{"formula": "C15 Laves phase CeIr2", "xc": "r2SCAN+rVV10", "lattice parameter along the a axis [Å]": 7.555, "measured": "a = 7.571 Å (C15 Cu2Mg type)"}
{"formula": "beta-brass (CuZn)", "sg": "Pm-3m, No. 221", "xc": "BLYP", "lattice parameter along the a axis [Å]": 3.029, "measured": "a = 2.94 Å (β-brass, CsCl type, 298 K)"}
{"formula": "orthorhombic CsGdHgSe3", "sg": "Cmcm, No. 63", "case": "at the r2SCAN+rVV10 geometry", "xc": "r2SCAN0", "calculated smallest direct gap [eV]": 3.23, "measured": "band gap 2.53 eV (orthorhombic, single crystal, (001) face)"}
{"formula": "portlandite (Ca(OH)2)", "xc": "B3LYP", "frequency of the highest optical mode at Γ with LO–TO splitting [cm⁻¹]": 3840}
{"formula": "NaB3O5", "sg": "P21/c", "xc": "r2SCAN+D3", "volume [Å^3/atom]": 10.9, "measured": "volume 11.12 Å³/atom (diffraction)"}
{"formula": "ferberite (FeWO4)", "sg": "P2/c, No. 13", "xc": "optB86b-vdW", "spin contribution to the Fe magnetic moment [μ_B]": 3.27, "measured": "ordered moment 4.75 μB (for Fe, at 30 K, by neutron diffraction, on a powder)"}
{"formula": "tetragonal Tl4CdI6", "sg": "P4/mnc, No. 128", "xc": "r2SCANh", "lattice parameter along the a axis [Å]": 9.298, "cell parameter along the c axis [Å]": 9.836, "measured": "a = 9.231, c = 9.595 Å (293 K, diffraction)"}
{"formula": "tetragonal LaCuOS", "sg": "P4/nmm, No. 129", "xc": "DFT-PBEsol", "lattice parameter along the a axis [Å]": 3.936, "cell parameter along the c axis [Å]": 8.387, "measured": "a = 4, c = 8.53 Å"}
{"formula": "hexagonal K2ReH9", "sg": "P-62m, No. 189", "xc": "DFT-HSE06", "calculated Eg [eV]": 6.44}
{"formula": "7M weberite Ca2Ta2O7", "xc": "DFT (LDA)", "volume [Å^3/atom]": 12.4, "measured": "Ca2Ta2O7 (Fd-3m): volume 12.67 Å³/atom (diffraction)"}
{"formula": "C15 ZrCo2", "sg": "Fd-3m, No. 227", "xc": "DFT-r2SCAN", "lattice parameter along the a axis [Å]": 6.945, "measured": "a = 6.935 Å (MgCu2 type)"}
{"formula": "alpha-Sr3(PO4)2", "sg": "R-3m, No. 166", "case": "at the r²SCAN equilibrium geometry", "xc": "AFQMC", "remark": "in a supercell of 13 atoms, carried to the infinite crystal by the RPA", "volume [Å^3/atom]": 12.7, "measured": "volume 12.76 Å³/atom (diffraction)"}
{"formula": "hexagonal PbTaSe2", "sg": "P-6m2, No. 187", "xc": "r2SCANh", "characteristic Debye temperature Θ [K]": 188, "measured": "Debye temperature 144 K (single crystal, calorimetric, low-temperature heat capacity)"}
{"formula": "cubanite (CuFe2S3)", "sg": "Pnma", "xc": "rVV10", "spin contribution to the Fe magnetic moment [μ_B]": 2.67, "measured": "ordered moment 3.2 μB (for Fe, roughly)"}
{"formula": "spinel CdCr2O4", "sg": "Fd-3m, No. 227", "xc": "PBE+U", "remark": "the highest of several", "zone-centre longitudinal optic mode frequency [cm⁻¹]": 636}
{"formula": "buetschliite (K2Ca(CO3)2)", "xc": "r2SCAN+rVV10", "rigidity modulus μ of the isotropic aggregate [GPa]": 23.8, "isotropic Young's modulus [GPa]": 62.7, "Poisson coefficient ν in the isotropic approximation": 0.320, "C11 [GPa]": 138, "C12 [GPa]": 45.7, "C13 [GPa]": 37.2}